Simulation summary

1. Al$_7$BN$_8$ in Cm: DD-RSH-CAM calculated E$_{gap}$ 5.95 eV
2. zircon ScVO$_4$: HSE06+D3 calculated E$_{gap}$ 4.28 eV; vs measured: optical gap 3.49 eV (77 K, lowest band of the luminescence excitation spectrum)
3. Ag$_2$HgGeSe$_4$ in I$\bar{4}$: DFT-HSE06 calculated E$_{gap}$ 0.82 eV
4. Al$_2$SbAs in I$\bar{4}$2d: DFT-HSE06 calculated E$_{gap}$ 1.83 eV
5. Ca$_2$FeO$_3$Cl in P4/nmm: DFT-HSE06 calculated E$_{gap}$ 3.87 eV; vs measured: optical gap 2.19 eV (from a direct-gap Tauc fit, at an unstated temperature, by optical absorption)
6. BiNiSe in F$\bar{4}$3m: r2SCAN+rVV10 calculated E$_{gap}$ 0.00 eV
7. Zn$_2$PI in I$\bar{4}$2d: DFT-HSE06 calculated E$_{gap}$ 2.85 eV
8. Sn(SeO$_4$)$_2$ in C2/c: DD-RSH-CAM with spin-orbit coupling calculated E$_{gap}$ 6.65 eV
9. Ir$_5$Sn$_7$ in P$\bar{4}$n2: DFT-r2SCAN calculated E$_{gap}$ 0.00 eV
10. NaV(HPO4)(PO4) in Pc: r2SCAN+U calculated E$_{gap}$ 1.21 eV
11. alpha-Sr$_2$V$_2$O$_7$ in P$\bar{1}$: G0W0 with spin-orbit coupling calculated E$_{gap}$ 6.00 eV; vs measured: band gap 2.97 eV (powder, UV-visible absorption edge)
12. SnTeS in P21/c: r2SCAN+rVV10 calculated E$_{gap}$ 1.17 eV
13. Nb$_2$PS$_{10}$ in P2$_1$2$_1$2: DD-r2SCANH with spin-orbit coupling calculated E$_{gap}$ 2.94 eV
14. Ca4Al2Si2O11 in R-3c: DD-RSH-CAM calculated E$_{gap}$ 8.37 eV
15. AgBr$_2$ in C2/m: r2SCAN+rVV10 calculated E$_{gap}$ 0.00 eV
16. Ag$_2$ZnSiTe$_4$ in I$\bar{4}$: DFT-HSE06 calculated E$_{gap}$ 1.53 eV
17. zinc-blende GaN in F-43m: G0W0 with spin-orbit coupling calculated E$_{gap}$ 3.32 eV; vs measured: band gap 3.3 eV (zincblende, direct)
18. Sr$_3$SbBr$_3$ in Pm$\bar{3}$m: DFT-HSE06 calculated E$_{gap}$ 2.24 eV
19. Mn2GeO4 in Fd-3m: r2SCAN+U calculated E$_{gap}$ 1.52 eV
20. SrC$_2$O$_2$N$_2$ in R3c: DFT-r2SCAN calculated E$_{gap}$ 4.47 eV
21. SrGe$_2$O$_5$ in Cmce: DFT-HSE06 calculated E$_{gap}$ 4.12 eV
22. Zn2SnSe4 in I-4: DD-RSH-CAM with spin-orbit coupling calculated E$_{gap}$ 2.01 eV
23. Li$_4$Ni$_3$Mn$_5$O$_{16}$ in P2/m: DFT-HSE06 calculated E$_{gap}$ 1.53 eV
24. PbSe2 in P63mc: HSE06+D3 calculated E$_{gap}$ 0.00 eV
25. Y$_3$Ni$_2$Ge$_3$ in Cmcm: DFT-r2SCAN calculated E$_{gap}$ 0.00 eV
26. CoRuSe$_4$ in P2$_1$/c: DFT-r2SCAN calculated E$_{gap}$ 0.00 eV
27. Cs$_2$Th$_2$S$_5$ in Cmce: DFT-HSE06 calculated E$_{gap}$ 1.96 eV
28. K$_3$CaHP$_2$O$_8$ in C2/m: HSE06+D3 calculated E$_{gap}$ 7.09 eV
29. SnO2 in Fdd2: DFT-HSE06 calculated E$_{gap}$ 3.52 eV; vs measured: SnO2 (rutile, P42/mnm): band gap 3.6 eV (single crystal)
30. PbGa$_2$Te$_2$Se$_2$ in Cccm: DFT-HSE06 calculated E$_{gap}$ 1.81 eV
31. CeMgSbN in P4/nmm: DFT-HSE06 calculated E$_{gap}$ 0.82 eV
32. Ca$_3$HgO$_4$ in Pmmn: DFT-HSE06 calculated E$_{gap}$ 1.81 eV